Mo3S4 (R-3); r²SCAN+rVV10; bulk modulus: 77 GPa
Ti2VN3 (P-3m1), double counting: following, bands: r2scan, kelvin: 600, wavelength: 633; r²SCAN+DMFT at 600 K with no U on the anions; paramagnet's gap in DMFT's optics: 0.0 eV; reflectance at 633 nm by DMFT: 63 %; absorption coefficient at 633 nm by DMFT: 58.9 per μm; weight of the conductivity under 0.5 eV by DMFT, as a share of the bands': 58 %; solar absorptance of a metal's flat surface by DMFT: 39 %; daylight transmittance of a 10 nm film by DMFT: 54 %
triclinic C$_{2}$CuN$_{2}$S$_{2}$ (P$\bar{1}$); DFT-HSE06; calculated least direct gap: 2.24 eV [experiment: band gap = 1.3 eV (triclinic chain structure, powder, diffuse reflectance)]
CdIr2Te4 (Fd-3m); DFT-r2SCAN; volume: 26.9 Å³/atom
MnIn2O4 (Fd-3m), temperature: 300, grain: 50; Boltzmann equation in PET-OMat, on a structure that the potential relaxed and DFT didn't; mean lattice thermal conductivity in grains of 50 nm at 300 K by the Boltzmann equation in a learned potential: 5.18 W/(m K)
triclinic As$_{2}$Cs$_{2}$O$_{16}$SnTiW$_{2}$ (P1); DFT-HSE06; lattice thermal conductivity along a at 300 K by the Boltzmann equation in HSE06: 0.66 W/(m K); lattice thermal conductivity along b at 300 K by the Boltzmann equation in HSE06: 0.85 W/(m K); lattice thermal conductivity along c at 300 K by the Boltzmann equation in HSE06: 0.30 W/(m K); free path beyond which half of the heat is carried at 300 K by the Boltzmann equation in HSE06: 1.2 nm; mean lattice thermal conductivity with one isotope of each element at 300 K by the Boltzmann equation in HSE06: 0.61 W/(m K); share of the heat-carrying phonons' scattering that is by four-phonon collisions at 300 K by the Boltzmann equation in HSE06: 37.0 %
monoclinic In$_{8}$Sn$_{3}$Te$_{19}$Tl$_{4}$ (C2); r²SCAN+rVV10; density: 6.12 g/cm³; cohesive energy: 2.95 eV/atom
LaBi2Te4I (P3m1), carriers: electrons; DFT-HSE06; electron mass in HSE06, in the lightest direction: 0.17 mₑ; electron mass in HSE06, in the heaviest direction: 1.05 mₑ; assured density-of-states mass of the electrons in HSE06: 0.40 mₑ; complexity factor of the electrons in HSE06: 2.2; assured complexity factor of the electrons in HSE06: 2.2; least vertical distance from the electrons' band to the next, near its edge, in HSE06: 0.07 eV
tetragonal HgNa$_{2}$S$_{4}$Si (I$\bar{4}$); r²SCAN+rVV10; formation energy: -0.92 eV/atom
(212)-oriented orthorhombic MoN$_{2}$Zr surface (Pnma); DFT-r2SCAN; surface energy: 2.18 J/m2
cubic CoTe$_{8}$Zn$_{7}$ (F$\bar{4}$3m); DFT-HSE06; calculated band gap: 2.08 eV
(0001)-oriented rhombohedral Ca$_{3}$O$_{8}$Sc$_{4}$ surface (R$\bar{3}$m); DFT-r2SCAN; surface energy: 0.79 J/m2
Ni2AsS (P-6m2); DFT-PBEsol; bulk modulus: 156 GPa
rhombohedral C$_{10}$MgSi$_{10}$ (R3m); DFT-HSE06; volume: 10.5 Å³/atom
β-MnS (F$\bar{4}$3m); DFT-r2SCAN; calculated band gap: 2.08 eV
WRe2Si (Fm-3m); DFT-HSE06; formation energy: -0.10 eV/atom
monoclinic Lu$_{2}$O$_{12}$W$_{3}$ (Pm); DFT-r2SCAN; volume: 23.2 Å³/atom
PbGa4Ge3Sb4O24 (Pmm2); DFT-r2SCAN; density: 6.83 g/cm³; energy above competing phases: 27 meV/atom; cohesive energy: 4.60 eV/atom
hexagonal CaLiSn (P$\bar{6}$m2); DFT-r2SCAN; formation energy: -0.64 eV/atom
MgW6O12 (R-3); r²SCANh; magnetic moment: 0.00 μB/atom
cubic AlCo$_{8}$Mn$_{4}$Si$_{3}$ (Pm$\bar{3}$m); DFT-r2SCAN; formation energy: -0.47 eV/atom
rhombohedral La$_{3}$Li$_{2}$Se$_{4}$ (R$\bar{3}$m), spin-orbit: if heavy; DFT-r2SCAN; phonon-limited resistivity at 300 K along the best direction: 48.53 μΩ cm; ratio of the highest to the lowest resistivity by direction: 29.46; phonon-limited resistivity at 77 K by Ziman's formula in r2SCAN, with any correction for spin-orbit coupling: 14.77 μΩ cm; rise of the phonon-limited resistivity with temperature at 300 K in r2SCAN, with any correction for spin-orbit coupling: 0.346 % per K; Drude lifetime of the electrons at 300 K in r2SCAN, with any correction for spin-orbit coupling: 6.0 fs; plasma energy in r2SCAN, with any correction for spin-orbit coupling: 3.38 eV
rhombohedral NiO$_{6}$V$_{2}$ (R3); r²SCAN+U; calculated least direct gap: 2.32 eV
marcasite FeS$_{2}$ (Pnnm); DFT-HSE06; calculated least direct gap: 2.92 eV
orthorhombic La$_{2}$Se$_{5}$Zr (Pnma); r²SCAN+rVV10; volume: 24.8 Å³/atom
alpha-P$_{2}$Zn$_{3}$, carriers: both; DFT-HSE06; complexity factor of the holes in HSE06: 3.5; assured complexity factor of the holes in HSE06: 3.5; least vertical distance from the holes' band to the next, near its edge, in HSE06: 0.01 eV; mean mass of the heavier carrier in HSE06: 0.46 mₑ
monoclinic Ag$_{4}$AsPS$_{6}$ (Cm); DFT-r2SCAN; volume: 21.7 Å³/atom
(112)-oriented tetragonal Be$_{2}$CoNi surface (P4/mmm), spin polarization neglected; DFT-r2SCAN; surface energy: 3.15 J/m2
LiAuZn2 (Fm-3m); DFT-r2SCAN; shear modulus: 28 GPa; Young's modulus: 76 GPa
Lu2O3 (R-3c), temperature: 300; DFT-HSE06; lattice thermal conductivity along c at 300 K by the Boltzmann equation in HSE06: 14.45 W/(m K) [experiment: Lu2O3 (cubic, Ia-3): thermal conductivity = 12.5 W/(m K)]
rhombohedral IrO$_{12}$Y$_{6}$ (R$\bar{3}$); DFT-r2SCAN (remark: without scattering by spins); lattice thermal conductivity along a at 300 K by the Boltzmann equation in r2SCAN: 5.06 W/(m K); lattice thermal conductivity along b at 300 K by the Boltzmann equation in r2SCAN: 5.06 W/(m K); lattice thermal conductivity along c at 300 K by the Boltzmann equation in r2SCAN: 6.36 W/(m K); mean lattice thermal conductivity with one isotope of each element at 300 K by the Boltzmann equation in r2SCAN: 5.49 W/(m K); lattice thermal conductivity in its best direction at 300 K by the Boltzmann equation in r2SCAN: 6.36 W/(m K)
MgAs2Cl2 (R-3m); HSE06+D3; volume: 22.8 Å³/atom